Simulation summary

SevenNet-l3i5 (machine-learned potential) predicts that NiPdSi₂ (P2₁/m) has a bulk modulus of 156 GPa.

PET-OMat-S (machine-learned potential) predicts that hcp nickel has a bulk modulus of 204 GPa. Experimentally, Ni (Fm-3m) has a bulk modulus of 177 GPa (298 K).

SevenNet-0 (machine-learned potential) predicts that S₈SnTi₃ (P4̄) has a bulk modulus of 5 GPa.

PBE predicts that CoGa₂ (P4/mmm) has a bulk modulus of 116 GPa.

optB88-vdW predicts that La₂S₆W (R3̄) has a bulk modulus of 61 GPa.

PET-OMAD-S (machine-learned potential) gives C₂Hf₃N₂V (P3m1) a bulk modulus of 236 GPa.

PBE predicts that Ba₃O₄Sr (Pm3̄m) has a bulk modulus of 72 GPa.

EAM (force field) gives wolfram (W) (Im3̄m) a bulk modulus of 308 GPa. Experimentally, it has a bulk modulus of 314.5 GPa (polycrystal, adiabatic).

SevenNet-l3i5 (machine-learned potential) gives GaSc3O6 (R-3) a bulk modulus of 142 GPa.

PBE predicts that Cd₂Mg₃O₅ (Immm) has a bulk modulus of 137 GPa.

SevenNet-0 (machine-learned potential) predicts that HfO₄V (R3̄m) has a bulk modulus of 256 GPa.

MACE-MPA-0 (machine-learned potential) gives HfTa3C4 (Pm-3m) a bulk modulus of 354 GPa.

r²SCAN+rVV10 gives Ge₃Si (P4̄m2) a bulk modulus of 80 GPa.

MACE-MPA-0 (machine-learned potential) predicts that LiBS2 (I-42d) has a bulk modulus of 80 GPa.

MACE-MPA-0 (machine-learned potential) gives NiPtRu₂ (P2/m) a bulk modulus of 268 GPa.

PBE predicts that Heusler MgNi₂Sn has a bulk modulus of 106 GPa.

PW91 gives GeO₄Si (Cmmm) a bulk modulus of 247 GPa.

LDA gives CuAu-ordered AsGa₂P (P4̄m2) a bulk modulus of 81 GPa.

MACE-MPA-0 (machine-learned potential) gives O₆Pb₂TiZr (Amm2) (remark: doubtful: it relaxed to a cell whose proportions differ from the given one's by over 8%) a bulk modulus of 65 GPa. In experiments on PbZr0.5Ti0.5O3 (alloy), the bulk modulus is 76 GPa (ceramic, sample possibly porous).

MACE-MPA-0 (machine-learned potential) gives Au₂In₂SbSn (P4̄m2) a bulk modulus of 60 GPa.

BLYP+D3(BJ) gives beta-dimagnesium silicide a bulk modulus of 65 GPa. In the lab, Mg2Si (Fm-3m) shows a bulk modulus of 55 GPa.

LDA gives Be₂MgP₂ (P3̄m1) a bulk modulus of 97 GPa.

PET-OMat-S (machine-learned potential) gives AlN₈Sc₇ (P2/m) a bulk modulus of 197 GPa.

PBE gives metallic silver (Ag) (Fm3̄m) a bulk modulus of 91 GPa. In the lab, it shows a bulk modulus of 100 GPa (fcc, commercial purity).

PBE predicts that Pb₃S₄Sn (P4/mmm) has a bulk modulus of 51 GPa.

RPBE predicts that Pb₂Se₃Sn (P3̄m1) has a bulk modulus of 44 GPa.

r²SCAN predicts that C15 LaPt2 (Fd-3m) has a bulk modulus of 153 GPa.

MACE-MPA-0 (machine-learned potential) gives carbon (C) (R3̄) a bulk modulus of 421 GPa. Measurements on C (diamond, Fd-3m) find a bulk modulus of 460 GPa.

r²SCAN gives cubic BaTiO3 (Pm-3m) (at 4 GPa, started as Imma) a bulk modulus of 199 GPa. As measured, BaTiO3 (cubic perovskite, Pm-3m) at ambient pressure has a bulk modulus of 200 GPa.

r²SCAN gives copper (Cu) (Fm3̄m) a bulk modulus of 162 GPa. As measured, it has a bulk modulus of 140 GPa (cold-drawn).

SevenNet-0 (machine-learned potential) predicts that BaIn₂O₅Sr (Cc) has a bulk modulus of 96 GPa.

PBEsol gives AlCu₂GaO₄ (P3̄m1) a bulk modulus of 175 GPa.